Task: estimate the HSE06@PBE result for NaBaBi (space group P-62m) (+0.75% biaxial strain in the (0001) plane).
Answer: calculated direct band gap 0.892 eV

Task: estimate the LDA (VWN) result for ordered In$_{0.5}$Al$_{0.5}$Sb (space group P3m1).
Answer: calculated direct band gap 0.167 eV

Q: What does GLLB-SC give for PbZnSe2 (space group P3m1)?
A: The calculated direct band gap is 2.141 eV.

Task: estimate the DFT-PBEsol result for anti-K2NiF4-type Ca$_4$As$_2$O (+2% uniaxial strain along [001]).
Answer: calculated direct band gap 1.327 eV

Task: estimate the DFT-HSE06 result for alpha-BeCl$_2$ (space group Ibam) (+2% biaxial strain in the (100) plane, other dimensions held).
Answer: calculated direct band gap 8.126 eV

Q: What does DFT (LDA) give for TiSi$_2$O$_6$ (space group C222) (on the lattice of GeSi2O6)?
A: The calculated direct band gap is 4.531 eV.

Q: What does LAK give for MgCd$_2$S$_3$ (space group Pmn2$_1$)?
A: The calculated direct band gap is 2.460 eV.

Task: estimate the HSEsol result for YSc$_2$InN$_4$ (space group Pmm2) (+2.4% biaxial strain in the (001) plane).
Answer: calculated direct band gap 1.724 eV

Q: What does B3PW91 give for Cd$_2$AsI (space group P3m1)?
A: The calculated direct band gap is 0.834 eV.

Q: What does DFT-HSE06 give for YScCl6 (space group R3)?
A: The calculated direct band gap is 5.699 eV.

Task: estimate the HSE06@PBE result for InGa$_2$P$_3$ (space group P3m1).
Answer: calculated direct band gap 1.542 eV

Task: estimate the HSE06@PBE result for Ta$_3$NbN$_4$O$_4$ (space group Cm).
Answer: calculated direct band gap 3.627 eV

Q: What does DFT-HSE06 give for As$_2$S$_3$ (space group C2/m)?
A: The calculated direct band gap is 1.577 eV.
In experiments on As2S3 (phase not stated), the smallest direct gap is 2.9 eV (single crystal, optical absorption and reflectivity).

Q: What does DFT (LDA) give for Ge$_2$SbScTe$_5$ (space group P3m1)?
A: The calculated direct band gap is 0.486 eV.

Task: estimate the DFT-r2SCAN result for AlTaO4 (space group P-4m2).
Answer: calculated direct band gap 3.456 eV

Q: What does B3LYP give for MgS (space group P6$_3$mc) (+1% biaxial strain in the (0001) plane)?
A: The calculated direct band gap is 4.872 eV.

Task: estimate the DFT-HSE06 result for HfGe3O8 (space group Pmmm).
Answer: calculated direct band gap 2.775 eV

Task: estimate the non-SCC DFTB (tight binding) result for w-BN (space group P6$_3$mc) (+3% uniaxial strain along [11-20], other dimensions held).
Answer: calculated direct band gap 8.096 eV
Measurements on BN (hexagonal (h-BN), P63/mmc) find a smallest direct gap of 6.45 eV (film, doped, 300 K, photocurrent excitation spectroscopy).

Q: What does LDA (VWN) give for InAl2N3 (space group P3m1) (on the lattice of GaAl2N3)?
A: The calculated direct band gap is 1.585 eV.

Q: What does HSE06@PBE give for ZnAl$_2$ZrN$_4$ (space group Pm)?
A: The calculated direct band gap is 3.819 eV.

Task: estimate the HSE06@PBE result for MgCd$_2$ZnS$_4$ (space group P3m1).
Answer: calculated direct band gap 2.690 eV

Q: What does B3LYP give for zincblende BP?
A: The calculated direct band gap is 4.927 eV.
Experimentally, BP (F-43m) has a smallest direct gap of 4.25 eV (film, photo- and electroreflectance).

Task: estimate the TPSS result for Pb$_2$AlTaO$_6$ (space group P4/mmm).
Answer: calculated direct band gap 1.493 eV

Task: estimate the DFT (LDA) result for Na$_3$SbO$_3$ (space group I-43m).
Answer: calculated direct band gap 3.113 eV